HSE06 predicts that Cu3PS4 in Pmn21, no. 31 has a theoretical min. direct gap of 2.34 eV.

HSE06 gives KCdAs in P4/nmm, no. 129 a theoretical min. direct gap of 0.83 eV.

HSE06 predicts that BiBO3 in P21/c, no. 14 has a theoretical min. direct gap of 4.23 eV.

HSE06 gives PbZrF6 in Cmme a theoretical min. direct gap of 6.57 eV.

HSE06 predicts that tetragonal PbTiO3 in P4mm, no. 99 has a theoretical min. direct gap of 3.58 eV.

HSE06 gives La6ThO10(O2) in C2/m, no. 12 a theoretical min. direct gap of 5.38 eV.

HSE06 predicts that Be3N2 in Ia-3 has a theoretical min. direct gap of 4.57 eV. As measured, Be3N2 (Ia-3) has a band gap of 3.8 eV (film, ellipsometry).

HSE06 predicts that BiIO6 in R3 has a theoretical min. direct gap of 2.75 eV.

r2SCAN gives ErLuCl6 in R-3, no. 148 (remark: 4f levels left out) a theoretical min. direct gap of 5.49 eV.

HSE06 predicts that BaSi2O5 in Pmn21, no. 31 has a theoretical min. direct gap of 6.87 eV.

HSE06 predicts that CsSnF3 in R3m, no. 160 has a theoretical min. direct gap of 4.13 eV.

HSE06 predicts that Cu2ZnSiSe4 in Pnma, no. 62 has a theoretical min. direct gap of 1.71 eV. Experiment gives Cu2ZnSiSe4 (wurtz-stannite, Pmn21) a smallest direct gap of 2.35 eV (300 K).

HSE06 predicts that La2MgTe4 in Fd-3m has a theoretical min. direct gap of 1.29 eV.

HSE06 gives RbCdBr3 in Pnma, no. 62 a theoretical min. direct gap of 4.20 eV.

r²SCAN+rVV10 predicts that SnBr4 in P21/c, no. 14 has a theoretical min. direct gap of 2.90 eV.

HSE06 predicts that ZnHfS3 in Pnma has a theoretical min. direct gap of 2.66 eV.

HSE06 gives ZnSnF6 in R-3, no. 148 a theoretical min. direct gap of 6.40 eV.

HSE06 predicts that KVO2(OH)2 in P212121, no. 19 has a theoretical min. direct gap of 5.33 eV.

HSE06 predicts that chalcopyrite BeCN2 has a theoretical min. direct gap of 5.17 eV.

HSE06 gives Ba2PdF6 in Cmce, no. 64 a theoretical min. direct gap of 4.03 eV.

HSE06 predicts that kyawthuite (BiSbO4) has a theoretical min. direct gap of 4.57 eV.

HSE06 gives monoclinic Ga2S3 a theoretical min. direct gap of 2.98 eV. Experimentally, it has a band gap of 3.4 eV.

HSE06 gives ordered K0.5Na0.5O in P63/mmc, no. 194 a theoretical min. direct gap of 3.59 eV.

r2SCAN predicts that Tl3PO4 in Imm2 has a theoretical min. direct gap of 2.89 eV.